DFT results

Calculations on a neutral Ca vacancy (next to 3 O and 3 S) in Ca6O4SeS in P-3m1 (36-atom cell, from the pure elements) with SevenNet-l3i5 (machine-learned potential) yield a defect formation energy of 4.93 eV.

Calculations on InAl3N2AsP in Pm with r2SCAN meta-GGA (remark: doubtful: it includes the strain energy of another functional's geometry) yield a formation energy per atom of -0.63 eV atom⁻¹.

With DFT (PBE), we obtain for the (110) surface of B2 AlRu in Pm-3m (6.3 Å film) a density of states within about 0.2 eV of the Fermi energy of 0.934 states/eV per atom.

Calculations on zinc-blende SiGe with DFT (PBE) yield a polycrystalline longitudinal sound velocity of 6.258 km/s, a vt (polycrystal) of 3.847 km/s and a Debye temperature ΘD from the average sound velocity of 451.6 K.

With RPBE, we obtain for the SnMgAs2 (11-20) surface in R3m (4.3 Å film) an E_vac − E_VBM of 5.18 eV.

With rev-vdW-DF2, we obtain for the β-tin nitride (0001) surface in P63/m (8.6 Å film) (remark: doubtful: it includes the strain energy of another functional's geometry) a γ_surf of 1.67 J/m^2.

With DFT (PBEsol), we obtain for the (10-10) surface of Ti4Al2CN in P-3m1 (5.2 Å film) a density of states within about 0.2 eV of the Fermi energy of 0.807 states/eV per atom.

With DFT (PBEsol), we obtain for the baddeleyite-type titanium dioxide (001) surface (9.9 Å film) an average distance from each atom to its closest neighbor of 1.838 angstrom, a film thickness (nucleus to nucleus) of 9.382 angstrom and a closest atom–atom distance of 1.784 angstrom.

With TPSS, we obtain for Ru substituting for Fe in L12 Pt3Fe in Pm-3m (12.5% Ru) (remark: not the ground state; doubtful) a density of states within about 0.4 eV of the Fermi energy of 1.019 states/eV per atom, a spin polarisation near the Fermi level of -29.46 %, a net spin magnetisation per cell of 28.63 Bohr magnetons and a maximum local spin moment of 3.294 Bohr magnetons.

Calculations on a P-for-Se substitution (7-fold site) in ZnNa6Se4 in P63mc (1 in 16) with SevenNet-l3i5 (machine-learned potential) yield a substitutional energy of 2.20 eV.

Calculations on a P-for-Se substitution (site 1 of 2) in Mo2SSe2Te in P3m1 (1 in 8) with PBE+D3(BJ) yield a unit-cell parameter a of 3.294 angstrom, a cell length c of 12.67 angstrom, an average nearest-neighbor distance at the 3-coordinate dopant site of 2.383 angstrom and a per-atom volume change ΔV/V0 of -1.267 %.

With DFT (PBEsol), we obtain for a neutral Si-site vacancy in ZrSiS (zirconium silicon sulfide) in P4/nmm (under -2.4% of biaxial strain in the (001) plane, 24-atom cell) an average nearest-neighbor outward relaxation at the defect site of -0.074 angstrom and a maximum displacement of a host atom from its unrelaxed position of 0.074 angstrom.

Calculations on the hcp germanium (0001) surface (7.5 Å film) with PW91 (remark: doubtful) yield a density of states within about 0.2 eV of the Fermi energy of 0.639 states/eV per atom.

Calculations on the zinc-blende aluminum arsenide (110) surface (6.1 Å film) with HSE06@PBE yield a computed VBM–CBM gap of 0.95 eV. In experiments on bulk AlAs (F-43m), the band gap is 2.16 eV.

Calculations on the HT-clinoenstatite magnesium metasilicate (001) surface (9.9 Å film) with HSE06@PBE yield a computed direct band gap of 4.907 eV. In the lab, bulk MgSiO3 (enstatite, Pbca) shows a band gap of 8.8 eV (300 K, normal-incidence specular reflectance).

Calculations on WO3 in P4/nmm with DFT (PBE) yield an elastic modulus C44 of 56.73 GPa, a VRH Poisson's ratio of 0.256, a polycrystalline longitudinal sound velocity of 6.422 km/s, a vt (polycrystal) of 3.679 km/s and a Debye temperature ΘD from the average sound velocity of 500.9 K. When WO3 (phase not stated) is measured, the Debye temperature is 380 K (1 to 55 K, calorimetric, heat capacity).

With HSE06@PBE, we obtain for Ga6P3Sb2As in C2 a computed direct band gap of 1.055 eV.

With AM05, we obtain for a neutral As-on-In antisite defect in GaInPAs in R3m (28-atom cell, from the pure elements) (remark: doubtful: it includes the strain energy of another functional's geometry) a defect formation energy of 1.77 eV.

With DFT (PBEsol), we obtain for a neutral P vacancy in Al3InP4 in P-43m (32-atom cell) a computed max. energy gap near EF of 1.127 eV and a computed energy of the lowest unoccupied state relative to the highest occupied state of 0.000 eV.

Calculations on a neutral Mg-site vacancy in ZnMg4O5 in I4/m (40-atom cell) with DFT (PBEsol) yield an average nearest-neighbor outward relaxation at the defect site of 0.145 angstrom and a maximum displacement of a host atom from its unrelaxed position of 0.215 angstrom.

With DFT (PBEsol), we obtain for a neutral Sb interstitial in BaTaSbO6 in P312 (27-atom cell) a maximum displacement of a host atom from its unrelaxed position of 2.026 angstrom.

Calculations on the eta-Sn4Au (001) surface in Ccce (10.0 Å film) with DFT (PBEsol) (remark: doubtful: it includes the strain energy of another functional's geometry) yield a γ_surf of 0.67 J/m^2.

Calculations on the Al3Ga2PSb4 (11-20) surface in R3m (8.5 Å film) with DFT (PBEsol) yield a γ_surf of 0.56 J/m^2.

Calculations on a neutral W-on-Nb antisite defect in WNbSe4 in Pmmn (24-atom cell) with GFN1-xTB (tight binding) yield a density of states within about 0.4 eV of the Fermi energy of 0.463 states/eV per atom.